Al4N3F3 (space group C2, #5) (+1% (001) biaxial strain) was studied in r²SCAN, where its CBM effective mass equals 0.37 m_0.
Within PBEsol, a sheet of stannous oxide (uniaxial Δa/a_0 = +1%, with a the shortest lattice vector) is found to have an ionization energy of 5.50 eV.
the barium zirconium tin oxide Ba2ZrSnO6 (space group P4/mmm, #123) was studied in MACE-MPA-0 (machine-learned potential), where its modulus of rigidity (Hill average) equals 82.98 GPa, its Hill-averaged Young's modulus equals 207.5 GPa, its elastic constant C11 equals 250.3 GPa, its elastic constant C12 equals 91.16 GPa, its elastic constant C13 equals 77.96 GPa and its elastic constant C33 equals 251.9 GPa.
the strontium yttrium gallium oxide SrYGaO4 (space group I4mm, #107) (at 16 GPa) was studied in LDA (remark: doubtful), where its harmonic mean of the directional hole effective masses equals 1.995 m_0.
Within PBEsol, the zinc hafnium tin oxide Zn2HfSnO6 (space group P21/c, #14) (+3% (010) biaxial strain) is found to have an atomic volume of 11.5 Å³ per atom.
Within PW91, Ge3Si (space group P3m1, #156) (-3% (0001) biaxial strain) (remark: doubtful: the gap is so narrow that the bands may be crossed or inverted) is found to have a theoretical minimum direct band gap of 0.408 eV.
Within PBEsol, the indium aluminum nitride InAl2N3 (space group P63mc, #186) ([1-100], [0001] shear strain component = +1.12%) is found to have a theoretical band-gap energy of 1.26 eV.
lead zirconate titanate 50/50 (space group P4mm, #99) was studied in r²SCAN, where its theoretical minimum direct band gap equals 3.307 eV.
Within PBE+D3(BJ), the tantalum tungsten molybdenum selenide TaWMo2Se8 (space group Pmm2, #25) (+2% (010) biaxial strain) is found to have an energy difference ΔE with respect to the unstrained lattice of 10.28 meV per atom and a mean biaxial stress (tension positive) of 4.052 GPa.
Fe2CuNi5 intermetallic (space group Pmmm, #47) was studied in r²SCAN, where its magnetic moment equals 1.22 μB/atom.
Al3InN4 (space group Pm-3m) was studied in LDA (remark: doubtful: it includes the strain energy of another functional's geometry), where its ΔE_f equals -0.97 eV per atom.
Within MACE-MPA-0 (machine-learned potential), AgLiB2Si2 (space group P-3m1, #164) is found to have an atomic volume of 13.4 Å³ per atom.
Within r²SCAN, a sheet of Sn2S3Se (+3% uniaxial strain along a shortest lattice vector) is found to have a theoretical minimum direct band gap of 1.376 eV.
bcc gold was studied in PBE, where its calculated density equals 17.93 g/cc, its mean NN distance equals 2.872 Å, its a-axis length equals 3.317 Å and its average nearest-neighbor distance at the 8-coordinate Au site equals 2.872 Å. When Au (Fm-3m) is measured, the density is 19.3 g/cm³ (pure).
Within PBEsol, RbCsSiBrI5 (space group Imm2, #44) (+1.6% (001) biaxial strain) (remark: doubtful: the gap is so narrow that the bands may be inverted) is found to have a CBM effective mass of 0.25 m_0.
tetrataenite (FeNi) (+3% (100) biaxial strain) was studied in PBEsol, where its atomic volume equals 11.2 Å³ per atom. In the lab, unstrained FeNi (P4/mmm) shows a volume of 11.49 Å³/atom (diffraction).
BIn2N3 (space group P3m1, #156) was studied in PBE, where its harmonic mean of the directional hole effective masses equals 0.175 m_0.
A sheet of HfTiS4 (+3% biaxial strain in its plane) was studied in HSE06, where its theoretical band-gap energy equals 1.54 eV.
Within MACE-MPA-0 (machine-learned potential), AlTi6SiC4 (space group P-6m2, #187) (-1.5% (0001) biaxial strain) is found to have an energy difference ΔE with respect to the unstrained lattice of 7.972 meV per atom and a mean biaxial stress (tension positive) of -7.075 GPa.
Within AM05, SnGe2Se3 (space group P-3m1, #164) (+3% equibiaxial strain in (0001), other strain components zero) is found to have an energy difference ΔE with respect to the unstrained lattice of 16.58 meV per atom and a mean biaxial stress (tension positive) of 3.636 GPa.
Within PBEsol, In5P3AsSb (space group R3m, #160) (remark: doubtful: it relaxed to a cell whose proportions differ from the given one's by over 8%) is found to have a ΔE_f of -0.14 eV per atom.
Within PBE, AgCuAl2 intermetallic (space group P2/m, #10) (-1.2% (001) biaxial strain) is found to have a maximum distance from Cu to its first-shell neighbors of 2.868 Å and a relative change in the (001) interplanar spacing of 1.486 %.
Within rev-vdW-DF2, 1T-zirconium(IV) selenide (space group P-3m1, #164) is found to have a bulk modulus B of 33 GPa.
Within PBE, VMoN2 (space group P63/mmc) (-1.6% biaxial strain in the (0001) plane) is found to have an electronic density of states near the Fermi level (within about 0.2 eV) of 0.286 states/eV per atom, an energy difference ΔE with respect to the unstrained lattice of 11.33 meV per atom and a mean biaxial stress (tension positive) of -12.43 GPa.
TiO2(B) (space group C2/m) (-0.75% uniaxial strain along [010]) was studied in PBEsol (remark: doubtful), where its CBM effective mass equals 1.93 m_0. In experiments on unstrained TiO2 (anatase, I41/amd), the electron mass is 1 m_e (smallest effective mass, slightly oxygen-deficient).
Within GFN1-xTB (tight binding), Cu2ClI (space group P3m1) (remark: without LO-TO splitting) is found to have a top zone-centre optical mode of 232 cm⁻¹.
the yttrium scandium aluminum nitride YScAlN3 (space group P3m1, #156) was studied in HSE06, where its theoretical band-gap energy equals 1.38 eV.
A sheet of vanadium(IV) selenide (biaxial strain ε_∥ = +1.5%) was studied in HSE06 (remark: not the ground state), where its highest spin magnetic moment among all atomic sites equals 1.322 μ_B.
Within PBEsol, the indium gallium aluminum phosphide In2GaAlP4 (space group P3m1, #156) is found to have an atomic volume of 23.1 Å³ per atom.
Within PBE+D3(BJ), In3P2Sb (space group C2221, #20) (remark: doubtful: it includes the strain energy of another functional's geometry) is found to have a ΔE_f of -0.12 eV per atom.
Within PBEsol, ZrSi3C2Ge2 (space group P3m1, #156) is found to have an atomic volume of 16.9 Å³ per atom.
the scandium aluminum oxide ScAl3O6 (space group P-3m1, #164) was studied in LDA, where its theoretical minimum direct band gap equals 4.093 eV.